| crystal | symmetry | experiment | method | remark | volume [Å3/atom] |
|---|---|---|---|---|---|
| Hf₂Pt₃ | I4/mmm | - | r2SCAN meta-GGA | - | 17.6 |
| BiSb₃O₂S₄ | Cm | - | r2SCAN meta-GGA | - | 22.0 |
| RhAl₂Cu₂ | P4/m | - | PET-MAD-S 1.6 (machine-learned potential) | doubtful: it relaxed to a cell whose proportions differ from the given one's by over 8% | 12.8 |
| Ir₁₀CoAu | C2/m | - | OFR2 | - | 14.1 |
| GdNiO3 | Pnma | - | MACE-MPA-0 (machine-learned potential) | - | 11.3 |
| KClF₆ | R3̄ | - | r2SCAN meta-GGA | - | 13.8 |
| NbV2Cr21 | C2/m | - | HSE06 hybrid DFT | - | 11.5 |
| YScPd4Sn2 | R-3m | - | PET-OMAD-S (machine-learned potential) | - | 18.0 |
| Sc₃HfC₂Sb₂ | P3m1 | - | PET-OMat-S (machine-learned potential) | - | 17.9 |
| ScTa₈ | I4/mmm | - | PET-OMAD-S (machine-learned potential) | - | 18.0 |
| Ba₄Zn₃F₁₄ | P6̄2m | - | r2SCAN meta-GGA | - | 15.4 |
| Ta₃V₂Si | Cmmm | - | DFT (PBEsol) | - | 15.3 |
| NiNbO4 | C2/m | - | DFT (PBEsol) | - | 11.9 |
| LaZrAs | P4/nmm | - | DFT (PBEsol) | - | 23.9 |
| KSeO₄F | P1̄ | - | SevenNet-l3i5 (machine-learned potential) | - | 16.8 |
| Cd4Te3Se | Cm | - | PET-OMat-S (machine-learned potential) | - | 34.7 |
| Cu₂Ga₆As₃PTe₄ | Fmm2 | - | PET-MAD-S 1.6+D3(BJ) (machine-learned potential) | - | 24.3 |
| Ag₂TeS₃ | Cc | volume = 22.90 Å³/atom (diffraction) | HSE06 hybrid DFT | - | 24.4 |
| rock-salt magnesium telluride | - | MgTe (P63mc): volume = 32.42 Å³/atom (diffraction) | PET-OMat-S (machine-learned potential) | - | 26.6 |
| MgZn₂Se₃ | P3m1 | - | r2SCAN meta-GGA | - | 23.8 |
| CaIr₂RhAl₄ | R3̄m | - | r2SCAN meta-GGA | - | 16.7 |
| Ta₅Se₄ | I4/m | - | r2SCAN meta-GGA | - | 18.6 |
| Ta5Pt | Cmmm | - | DFT (PBEsol) | - | 17.1 |
| SrPb₂C₃O₉ | C2 | - | MACE-MPA-0 (machine-learned potential) | - | 15.1 |